monoclinic YbLu₂F₈ (Cm) | HSE | formation energy per atom -4.1 eV atom⁻¹
YNiTe (P4/nmm) | GGA-PBE | formation energy per atom -0.7 eV atom⁻¹
cubic CePt₃ (Pm3̄m) | r²SCAN | formation energy per atom -1.0 eV atom⁻¹
Heusler Ni₂TiSn | GGA-PBE | formation energy per atom -0.4 eV atom⁻¹ [experiment: formation enthalpy = -187 kJ/mol (298 K, direct reaction calorimetry)]